First-principles data

| Formula | Symmetry | System | Method | Remark | Lowest direct r2SCAN+G0W0 bandgap [eV] | r2SCAN-based G0W0 direct–fundamental gap difference [eV] | measured |
|---|---|---|---|---|---|---|---|
| ILuO | No. 59 | - | G0W0@r²SCAN | - | 5.67 | 0.24 | - |
| Ba2PrNbO6 | R-3 | - | G0W0@r²SCAN | 4f levels left out | 5.06 | 0.00 | - |
| MgSiAs2 | P-42c | - | G0W0@r²SCAN | - | 1.41 | 0.11 | MgSiAs2 (I-42d): optical gap = 1.83 eV (at an unstated temperature) |
| KNaSiF6 | Pna21 | start: r²SCAN | G0W0@r²SCAN | - | 12.70 | 0.03 | - |
| LiNaSnTe₂ | No. 129 | start: r²SCAN | G0W0@r²SCAN | - | 1.15 | 0.00 | - |
| O₇S₂Zn | No. 4 | - | G0W0@r²SCAN | - | 8.78 | 0.01 | - |
| HfIr₃Sb₃Zr₂ | No. 156 | start: r²SCAN | G0W0@r²SCAN | - | 1.93 | 0.00 | - |
| MgRb₂S₄Si | No. 121 | start: r²SCAN | G0W0@r²SCAN | - | 5.84 | 0.07 | - |
| (H₃O)MgF₃·6H₂O | No. 159 | start: r²SCAN | G0W0@r²SCAN | - | 9.95 | 0.00 | - |
| CaMgSi | No. 62 | - | G0W0@r²SCAN | - | 0.56 | 0.07 | band gap = 0.26 eV (photoemission) |
| H₂LiO₄P | No. 5 | - | G0W0@r²SCAN | - | 9.81 | 0.56 | - |
| CaZn(CO3)2 | R-3 | - | G0W0@r²SCAN | - | 8.53 | 1.00 | - |
| thortveitite-type In₂O₇Si₂ | - | start: r²SCAN | G0W0@r²SCAN | - | 5.72 | 0.06 | - |
| BaGa₂GeSe₆ | No. 1 | - | G0W0@r²SCAN | - | 3.25 | 0.05 | BaGa2GeSe6 (R3): band gap = 2.81 eV |
| BPS3 | P213 | start: r²SCAN | G0W0@r²SCAN | - | 4.33 | 0.04 | - |
| CsF₃Sn | No. 160 | - | G0W0@r²SCAN | - | 5.90 | 0.00 | - |
| alpha-O₂Te | No. 92 | start: r²SCAN | G0W0@r²SCAN | - | 4.66 | 0.07 | smallest direct gap = 3.79 eV (alpha-O2Te (paratellurite), powder, diffuse reflectance spectroscopy) |
| Ba2LuNbO6 | Fm-3m | - | G0W0@r²SCAN | - | 4.87 | 0.00 | - |
| K2TiP2 | Ibam | start: r²SCAN | G0W0@r²SCAN | - | 1.50 | 0.00 | - |
| B₉O | No. 12 | start: r²SCAN | G0W0@r²SCAN | - | 3.66 | 0.14 | - |
| As₄CaMgSi₂ | No. 82 | - | G0W0@r²SCAN | - | 1.62 | 0.00 | - |
| SSeSn | No. 186 | - | G0W0@r²SCAN | - | 1.99 | 0.34 | - |
| alpha-CdO₄S | No. 31 | - | G0W0@r²SCAN | - | 6.74 | 0.34 | - |
| BO₄P | No. 20 | - | G0W0@r²SCAN | - | 10.69 | 0.00 | - |
| BeKO₄P | No. 33 | - | G0W0@r²SCAN | - | 8.89 | 0.00 | - |
| Lu₄O₅S | No. 15 | - | G0W0@r²SCAN | - | 5.70 | 0.00 | - |
| LiMgO₄P | No. 146 | start: r²SCAN | G0W0@r²SCAN | - | 8.94 | 0.06 | - |
| CaMg₄P₄Zn | No. 156 | start: r²SCAN | G0W0@r²SCAN | - | 2.63 | 0.27 | - |
| Li₃NbO₄ | No. 121 | start: r²SCAN | G0W0@r²SCAN | - | 8.23 | 0.22 | - |
| AsOsTe | No. 14 | start: r²SCAN | G0W0@r²SCAN | - | 1.84 | 0.18 | - |
| Na6Pt3H10 | Fmmm | start: r²SCAN | G0W0@r²SCAN | - | 1.71 | 0.00 | - |
| CaF₃Li | No. 62 | start: r²SCAN | G0W0@r²SCAN | - | 12.76 | 0.00 | - |